[DFT-r2SCAN] tetragonal ThCs2Br5I [I4mm]: lattice constant a = 8.098 Å, lattice constant c = 11.60 Å, density = 4.471 g/cm³, mean distance to the nearest neighbour = 3.132 Å, mean distance from Br to its nearest neighbour = 2.836 Å
[DFT-r2SCAN] tetragonal Co3V2 [I4/mmm], at 8 GPa: lattice constant a = 2.508 Å, lattice constant c = 17.57 Å, density = 8.375 g/cm³, mean distance to the nearest neighbour = 2.437 Å, shortest distance from V to its first shell of neighbours = 2.474 Å, longest distance from V to its first shell of neighbours = 2.579 Å
[DFT-PBEsol] orthorhombic GeSi2 [Imma]: lattice constant a = 3.896 Å, lattice constant b = 11.67 Å, lattice constant c = 5.499 Å, density = 3.420 g/cm³, mean distance to the nearest neighbour = 2.367 Å, shortest distance from Si to its first shell of neighbours = 2.350 Å
[r²SCAN+D3(BJ)] 3R-WS2 [R3m]: lattice constant a = 3.171 Å, lattice constant c = 18.56 Å, density = 7.645 g/cm³, mean distance to the nearest neighbour = 2.405 Å, shortest distance from S to its first shell of neighbours = 2.405 Å, longest distance from S to its first shell of neighbours = 2.405 Å; vs measured: a = 3.149, c = 18.434 Å (3R), density 7.73 g/cm³ (3R)
[DFT-r2SCAN] orthorhombic Rh5Ti [Cmmm], at 15 GPa: lattice constant a = 3.741 Å, lattice constant b = 11.30 Å, lattice constant c = 3.748 Å, density = 11.79 g/cm³, mean distance to the nearest neighbour = 2.640 Å, shortest distance from Ti to its first shell of neighbours = 2.635 Å
[DFT-PBEsol] GaAlN2 [P3m1], at 6 GPa: lattice constant a = 3.117 Å, lattice constant c = 5.045 Å, density = 4.880 g/cm³, mean distance to the nearest neighbour = 1.891 Å, shortest distance from Al to its first shell of neighbours = 1.880 Å, longest distance from Al to its first shell of neighbours = 1.887 Å
[DFT-r2SCAN] tetragonal MgKP [P4/nmm]: lattice constant a = 4.442 Å, lattice constant c = 7.563 Å, density = 2.101 g/cm³, mean distance to the nearest neighbour = 2.885 Å; vs measured: a = 4.446, c = 7.544 Å
[DFT-r2SCAN] trigonal Sn2Ir2Cd [P-3m1], +1% biaxial strain in the (0001) plane: lattice constant a = 4.560 Å, lattice constant c = 5.439 Å, density = 12.45 g/cm³, mean distance to the nearest neighbour = 2.683 Å, shortest distance from Ir to its first shell of neighbours = 2.651 Å, longest distance from Ir to its first shell of neighbours = 2.808 Å